DFT results

Ti4O3F9 (space group C2) by r2SCAN+U → ∂E_g/∂p 71.5 meV/GPa, calculated dE_g/d ln V -1.28 eV, calculated a_V (lowest direct gap) -0.75 eV, fractional change in magnetic moment per fractional change in volume -0.09, bulk modulus B 17.9 GPa
PbMoP2O8 (space group C2/c) by r2SCAN+U → ∂E_g/∂p 6.9 meV/GPa, calculated dE_g/d ln V -0.52 eV, calculated a_V (lowest direct gap) -0.55 eV, fractional change in magnetic moment per fractional change in volume 0.21, bulk modulus B 74.7 GPa
Y3Ag4AsS8 (space group R-3m) by r2SCAN → ∂E_g/∂p -29.1 meV/GPa, calculated dE_g/d ln V 2.02 eV, bulk modulus B 69.3 GPa
Sc2(SO4)3 (space group R-3c) by r2SCAN → ∂E_g/∂p 45.3 meV/GPa, calculated dE_g/d ln V -2.02 eV, calculated a_V (lowest direct gap) -2.31 eV, bulk modulus B 44.7 GPa
LiAg2NbSe4 (space group P-42m) by r2SCAN+rVV10 → ∂E_g/∂p -54.8 meV/GPa, calculated dE_g/d ln V 0.98 eV, calculated a_V (lowest direct gap) 0.78 eV, bulk modulus B 17.8 GPa
C12H18Mn3N4O18 (space group P-1) by r2SCAN+U+rVV10 → ∂E_g/∂p -189 meV/GPa, calculated dE_g/d ln V 5.55 eV, calculated a_V (lowest direct gap) 4.56 eV, fractional change in magnetic moment per fractional change in volume 0.01, bulk modulus B 29.4 GPa
GdYO3 (space group Pnma) by r2SCAN → ∂E_g/∂p 49.9 meV/GPa, calculated dE_g/d ln V -6.73 eV, calculated a_V (lowest direct gap) -6.73 eV, fractional change in magnetic moment per fractional change in volume 0.02, bulk modulus B 135 GPa
arsenopyrite-type RuSbS by r2SCAN → ∂E_g/∂p 7.3 meV/GPa, calculated dE_g/d ln V -1.04 eV, calculated a_V (lowest direct gap) -2.43 eV, bulk modulus B 143 GPa
PbCo2V2O8 (space group I41cd) by r2SCAN+U → ∂E_g/∂p -21.4 meV/GPa, calculated dE_g/d ln V 1.93 eV, calculated a_V (lowest direct gap) 1.93 eV, fractional change in magnetic moment per fractional change in volume 0.07, bulk modulus B 90.1 GPa
Nd4S3Br6 (space group C2/c) by r2SCAN+rVV10 (remark: 4f levels left out) → ∂E_g/∂p -34.0 meV/GPa, calculated dE_g/d ln V 1.74 eV, calculated a_V (lowest direct gap) 1.73 eV, bulk modulus B 51.2 GPa
Cu3POSe3 (space group Cm) by r2SCAN → ∂E_g/∂p 45.9 meV/GPa, calculated dE_g/d ln V -2.25 eV, calculated a_V (lowest direct gap) -2.15 eV, bulk modulus B 49.1 GPa
AlSiSe3 (space group P-31m) by r2SCAN+rVV10 → ∂E_g/∂p -30.7 meV/GPa, calculated dE_g/d ln V 0.82 eV, bulk modulus B 26.8 GPa
Sr4P2Te (space group Fd-3m) by r2SCAN+rVV10 → ∂E_g/∂p 10.7 meV/GPa, calculated dE_g/d ln V -0.35 eV, calculated a_V (lowest direct gap) -0.41 eV, bulk modulus B 32.8 GPa
BaAg2SiSeS3 (space group Cm) by r2SCAN → ∂E_g/∂p -12.2 meV/GPa, calculated dE_g/d ln V 0.59 eV, calculated a_V (lowest direct gap) 3.59 eV, bulk modulus B 48.1 GPa
CuGa5S8 (space group P-42m) by r2SCAN → ∂E_g/∂p 77.6 meV/GPa, calculated dE_g/d ln V -4.08 eV, calculated a_V (lowest direct gap) -4.39 eV, bulk modulus B 52.6 GPa
Mn3Cr2Ge3O12 (space group Ia-3d) by r2SCAN+U → ∂E_g/∂p 11.2 meV/GPa, calculated dE_g/d ln V -1.69 eV, calculated a_V (lowest direct gap) -1.69 eV, fractional change in magnetic moment per fractional change in volume 0.03, bulk modulus B 151 GPa
cubic Rb2TiF6 (space group Fm-3m) by r2SCAN → ∂E_g/∂p 4.5 meV/GPa, calculated dE_g/d ln V -0.09 eV, calculated a_V (lowest direct gap) -0.12 eV, bulk modulus B 19.4 GPa
SrO (space group P63/mmc) by r2SCAN → ∂E_g/∂p 45.1 meV/GPa, calculated dE_g/d ln V -3.39 eV, calculated a_V (lowest direct gap) -3.39 eV, bulk modulus B 75.1 GPa [experimental value: SrO (Fm-3m): bulk modulus = 91 GPa (powder, high-pressure X-ray diffraction)]
BaMnS3 (space group C2/c) by r2SCAN → ∂E_g/∂p -47.1 meV/GPa, calculated dE_g/d ln V 2.18 eV, calculated a_V (lowest direct gap) 2.07 eV, fractional change in magnetic moment per fractional change in volume 0.37, bulk modulus B 46.3 GPa
Mg2VWO6 (space group P2_1/c) by r2SCAN+U → ∂E_g/∂p -5.9 meV/GPa, calculated dE_g/d ln V 1.09 eV, calculated a_V (lowest direct gap) -0.89 eV, fractional change in magnetic moment per fractional change in volume 0.21, bulk modulus B 185 GPa
Ca2Sb2O7 (space group Fd-3m) by r2SCAN → ∂E_g/∂p 65.5 meV/GPa, calculated dE_g/d ln V -10.7 eV, calculated a_V (lowest direct gap) -10.7 eV, bulk modulus B 164 GPa [experimental value: Ca2Sb2O7 (Imma): bulk modulus = 154.6 GPa (295 K, high-pressure X-ray diffraction to 9.23 GPa)]
AgZnGaS3 (space group Cm) by r2SCAN → ∂E_g/∂p 52.2 meV/GPa, calculated dE_g/d ln V -3.71 eV, calculated a_V (lowest direct gap) -3.71 eV, bulk modulus B 71.2 GPa
KGdTe2 (space group R-3m) by r2SCAN+rVV10 → ∂E_g/∂p -76.3 meV/GPa, calculated dE_g/d ln V 2.39 eV, calculated a_V (lowest direct gap) 2.39 eV, fractional change in magnetic moment per fractional change in volume 0.01, bulk modulus B 31.3 GPa
Tl3OBr (space group P6_3/mmc) by r2SCAN+rVV10 → ∂E_g/∂p -80.4 meV/GPa, calculated dE_g/d ln V 2.34 eV, calculated a_V (lowest direct gap) 2.34 eV, bulk modulus B 29.1 GPa